Calculated properties

| Formula | Symmetry | Case | Method | Result | lab value |
|---|---|---|---|---|---|
| Ag2CuSnS4 | I-4 | - | DFT (r2SCAN) | lattice parameter along the a axis 5.708 Å; lattice parameter c 10.89 Å | - |
| L12 Pt3Ag | Pm-3m | Be substituting for Ag, 1 in 8 | DFT (PBEsol) | lattice parameter along the a axis 3.923 Å; avg. dopant–NN distance (12 neighbors) 2.711 Å; change in cell volume per atom -1.241 % | - |
| InGa2B2As5 | Cm | - | DFT (r2SCAN) | lattice parameter along the a axis 6.619 Å; b-axis length 3.821 Å; lattice parameter c 16.07 Å | - |
| 1T-CrTe2 | - | - | rev-vdW-DF2 | lattice parameter along the a axis 3.788 Å; lattice parameter c 6.079 Å; theoretical density 6.752 g cm⁻³; average nearest-neighbor distance ⟨dNN⟩ 2.684 Å; average spacing between neighboring layers 6.079 Å | a = 3.788, c = 6.103 Å (powder X-ray diffraction) |